How well do first-principles methods describe L12 LaPb3 (Pm-3m)?

Band gap
- calculated, PBE: 0.00 eV
- calculated, PBEsol: 0.00 eV
- calculated, PBE+D3(BJ): 0.00 eV
- calculated, HSE06: 0.00 eV
- calculated, revPBE: 0.00 eV
- calculated, r²SCAN: 0.00 eV
- calculated, LDA: 0.00 eV
- calculated, RPBE: 0.00 eV
- calculated, rev-vdW-DF2: 0.00 eV
- calculated, vdW-DF: 0.00 eV
- calculated, BEEF-vdW: 0.00 eV
- calculated, WC: 0.00 eV
- calculated, AM05: 0.00 eV
- calculated, r2SCAN+SOC: 0.00 eV
- expt.: 0 eV (a metal, no gap)

Volume
- calculated, AM05: 29.78 Å³/atom
- calculated, PET-MAD-S 1.6 (machine-learned potential): 30.3 Å³/atom
- calculated, PET-OMAD-S (machine-learned potential): 29.5 Å³/atom
- calculated, PBEsol: 28.98 Å³/atom
- calculated, r²SCAN: 30.28 Å³/atom
- calculated, PBE: 30.84 Å³/atom
- calculated, rSCAN: 30.23 Å³/atom
- calculated, MACE-MPA-0 (machine-learned potential): 30.46 Å³/atom
- calculated, LDA: 28.14 Å³/atom
- calculated, PBE+D3: 29.56 Å³/atom
- calculated, PET-OMat-S (machine-learned potential): 30.92 Å³/atom
- calculated, BEEF-vdW: 31.7 Å³/atom
- calculated, rev-vdW-DF2: 31.34 Å³/atom
- calculated, SevenNet-0 (machine-learned potential): 30.82 Å³/atom
- expt.: 30.16 Å³/atom (diffraction)
- expt.: 29.52 Å³/atom (diffraction)

Formation energy
- calculated, MACE-MPA-0 (machine-learned potential): -0.453 eV/atom
- calculated, PET-OMAD-S (machine-learned potential): -0.372 eV/atom
- calculated, PBE+D3(BJ): -0.503 eV/atom
- calculated, rev-vdW-DF2: -0.437 eV/atom
- calculated, SevenNet-0 (machine-learned potential): -0.447 eV/atom
- calculated, BEEF-vdW: -0.411 eV/atom
- calculated, PET-OMat-S (machine-learned potential): -0.443 eV/atom
- calculated, PBE: -0.448 eV/atom
- calculated, rSCAN: -0.543 eV/atom
- calculated, PBEsol: -0.503 eV/atom
- calculated, r²SCAN: -0.549 eV/atom
- calculated, LDA: -0.535 eV/atom
- calculated, the RPA on formation and cohesion (on PBEsol's orbitals): -0.49 eV/atom
- calculated, revPBE: -0.408 eV/atom
- expt.: -206 kJ/mol, or -0.533 eV/atom (formation enthalpy, AuCu3 type, 298 K, calorimetry)
- expt.: -49.18 kcal/mol, or -0.5332 eV/atom (formation enthalpy, AuCu3 type, 298 K, DTA)

Superconducting temperature
- calculated, r2SCAN, by McMillan's formula: 3.8 K
- calculated, PBEsol+SOC, by Allen and Dynes formula: 3.7 K
- calculated, PBEsol+SOC, by McMillan's formula: 3.5 K
- calculated, PBEsol+SOC: 3.4 K
- calculated, r2SCAN, by Allen and Dynes formula: 4 K
- calculated, r²SCAN: 3.7 K
- expt.: 4.07 K (L1_2)
- expt.: 4.05 K (Cu3Au type)

Lattice constant a
- calculated, PBE: 4.978 Å
- calculated, r²SCAN: 4.948 Å
- expt.: 4.903 Å (ordered Cu3Au type)
- expt.: 4.941 Å (diffraction)

Thermal expansion at 300 K
- calculated, PBEsol: 17.39 10⁻⁶/K
- calculated, r²SCAN: 19.24 10⁻⁶/K
- calculated, PET-OMAD-S (machine-learned potential): 25.49 10⁻⁶/K
- expt.: 17.7 10⁻⁶/K (298 K, thermal expansion measured between 77 and 900 K)